Computed values

At the PBEsol level, the CdTe(1 1 0) surface (6.9 Å film) shows an avg. NN distance r_NN of 2.775 Å, a slab thickness between the outermost nuclei of 4.981 Å and a shortest interatomic distance of 2.764 Å. In the lab, RuO2 (P42/mnm) shows a formation enthalpy of -305 kJ/mol, or -1.054 eV/atom (tetragonal, 298 K). According to MACE-MPA-0 (machine-learned potential), RuO2 (P42/mnm) has a formation enthalpy of -1.17 eV/atom. At the WC level, neutral interstitial In in In2GaAl2P5 (Cm) (30-atom cell) shows a calculated largest gap near E_F of 1.012 eV and a calculated E_LUMO − E_HOMO of 0.000 eV. According to PBEsol, a 2D sheet of ZrSe2 has a highest Gamma-point phonon wavenumber of the calculated cell of 256.8 cm-1. At the PET-OMat-S (machine-learned potential) level, the RuRh5(1 0 0) surface (C2/m) (17.0 Å film) shows a γ_surf of 2.40 J m⁻². According to PBEsol, a 2D sheet of ReSSe (P-3m1) (3 layers) has a mean density of states in a window of roughly ±0.2 eV centred on E_F of 0.582 states/eV per atom. At the MACE-MPA-0 (machine-learned potential) level, Au substituting for Ni in NiZnSb (F-43m) (1 in 8) shows an energy of substitution of 0.48 eV. At the LDA level, LuThAl6 (P-6m2) shows a mean density of states in a window of roughly ±0.4 eV centred on E_F of 0.328 states/eV per atom. At the PBEsol level, TiGe3O8 (P2) shows a highest Gamma-point phonon wavenumber of the calculated cell of 781.4 cm-1 and an energy of mixing ΔE_mix (reference states: GeO2 and TiO2, both in space group Pbcn) of 10.50 meV per atom. According to LDA, a (110) surface slab of BaTe (about 10 Å thick, with Pb for the outermost Ba) has an electron affinity of 4.79 eV. When GeSe (R3m) is measured, c = 10.01 Å (powder XRD). When GeSe (orthorhombic, Pnma) is measured, the density is 5.6 g/cm³ (298 K). According to PBEsol, rhombohedral GeSe has a lattice parameter a of 3.916 Å, a c lattice constant of 9.816 Å, a mass density of 5.792 g/cc, an avg. NN distance r_NN of 2.670 Å and a shortest interatomic distance of 2.670 Å. According to r2SCAN, Mg3ZnS3Se (Pmm2) has a formation enthalpy of -1.42 eV/atom. At the PBEsol level, the ScNbC2(11-20) surface (R-3m) (6.4 Å film) shows a γ_surf of 3.10 J m⁻². At the PBE+D3(BJ) level, a (110) surface slab of SrHg (about 8 Å thick) shows a mean density of states in a window of roughly ±0.2 eV centred on E_F of 0.922 states/eV per atom. According to rigid-ion Morse (force field), MgZnGe2O6 (R3) has an elastic stiffness c44 of 59.90 GPa, a Poisson's ratio (Hill) of 0.295, an aggregate compressional wave velocity V_P of 7.431 km/s, a v_t (polycrystal) of 4.003 km/s and a θ_D from the mean sound velocity of 621.2 K. At the r2SCAN level, the alpha-ThSi2(1 1 0) surface (5.8 Å film) shows a mean density of states in a window of roughly ±0.2 eV centred on E_F of 0.544 states/eV per atom.